{"formula": "cadmium bismuth telluride Cd2Bi2Te5", "sg": "P-3m1, No. 164", "xc": "LDA", "atomic volume [A^3/atom]": 30.9}
{"formula": "vacancy-ordered double perovskite Cs2SnI6", "case": "+1% biaxial strain parallel to (110)", "xc": "MACE-MPA-0 (machine-learned potential)", "atomic volume [A^3/atom]": 48.8, "measured": "unstrained Cs2SnI6 (Fm-3m): volume 43.67 Å³/atom (293 K, diffraction)"}
{"formula": "TiMoAl4 intermetallic", "sg": "P2/c, No. 13", "xc": "BLYP", "atomic volume [A^3/atom]": 16.6}
{"formula": "Mg2GaAl3O8", "sg": "Cm", "xc": "MACE-MPA-0+D3(BJ) (machine-learned potential)", "atomic volume [A^3/atom]": 10.1}
{"formula": "GeSnBr2I2", "sg": "R3m, No. 160", "case": "+2.4% [1-100] uniaxial strain", "xc": "rev-vdW-DF2", "atomic volume [A^3/atom]": 35.1}
{"formula": "AlSbO3", "sg": "Pm-3m, No. 221", "xc": "revPBE", "atomic volume [A^3/atom]": 10.8}
{"formula": "YNi2B2C", "sg": "I4/mmm, No. 139", "case": "-1.5% biaxial strain parallel to (110)", "xc": "PBEsol", "atomic volume [A^3/atom]": 10.4}
{"formula": "La2Bi intermetallic", "sg": "I4/mmm, No. 139", "case": "+2.25% biaxial strain parallel to (001)", "xc": "PBEsol", "atomic volume [A^3/atom]": 33.7}
{"formula": "zirconium chromium nitride Zr3CrN4", "sg": "Pm-3m, No. 221", "xc": "SevenNet-0 (machine-learned potential)", "atomic volume [A^3/atom]": 11.6}
{"formula": "yttrium gallium aluminum carbide Y6GaAlC2", "sg": "P4/mmm, No. 123", "xc": "PBEsol", "atomic volume [A^3/atom]": 22.4}
{"formula": "gadolinium osmium boride GdOsB2", "sg": "Pnma, No. 62", "xc": "PBE+U", "atomic volume [A^3/atom]": 12.8}
{"formula": "barium germanide Ba2Ge", "sg": "Pnma, No. 62", "xc": "SevenNet-l3i5+D3(BJ) (machine-learned potential)", "atomic volume [A^3/atom]": 38.8, "measured": "volume 38.42 Å³/atom (diffraction)"}
{"formula": "Sn2SiGe3", "sg": "P3m1, No. 156", "xc": "GFN1-xTB (tight binding)", "atomic volume [A^3/atom]": 26.4}
{"formula": "B2 RuSi", "xc": "PBEsol", "atomic volume [A^3/atom]": 12.4}
{"formula": "gallium sulfide GaS", "sg": "Fm-3m, No. 225", "xc": "r2SCAN+D4", "atomic volume [A^3/atom]": 17.5, "measured": "GaS (P63/mmc): volume 21.57 Å³/atom (diffraction)"}
{"formula": "In4NPAs2", "sg": "Pm, No. 6", "case": "-2.4% [010] uniaxial strain", "xc": "GFN1-xTB (tight binding)", "atomic volume [A^3/atom]": 24.1}
{"formula": "Ge4SSe3", "sg": "Pm, No. 6", "xc": "rVV10", "atomic volume [A^3/atom]": 24.4}
{"formula": "MnZn3SeTe3", "sg": "Amm2", "case": "at 1 GPa", "xc": "PET-OMat-S (machine-learned potential)", "atomic volume [A^3/atom]": 27.9}
{"formula": "PtV2P2Br2", "sg": "C2/m", "xc": "SevenNet-l3i5 (machine-learned potential)", "atomic volume [A^3/atom]": 19.6}
{"formula": "Pb2SeTe", "sg": "R-3m, No. 166", "case": "-1% biaxial strain parallel to (0001)", "xc": "r2SCAN", "atomic volume [A^3/atom]": 31.8}
{"formula": "B2 WMo", "sg": "Pm-3m, No. 221", "xc": "PBEsol", "atomic volume [A^3/atom]": 15.5}
{"formula": "Hf2ZrTiO8", "sg": "Cm", "case": "-1% biaxial strain in the (010) plane", "xc": "SevenNet-0 (machine-learned potential)", "atomic volume [A^3/atom]": 13.6}
{"formula": "wurtzite AlAs", "sg": "P63mc, No. 186", "xc": "PBEsol", "atomic volume [A^3/atom]": 23.0, "measured": "AlAs (F-43m): volume 22.67 Å³/atom (diffraction)"}
{"formula": "gallium nitride GaN", "sg": "P63/mmc, No. 194", "xc": "PBEsol", "atomic volume [A^3/atom]": 9.6, "measured": "GaN (P63mc): volume 11.52 Å³/atom (diffraction)"}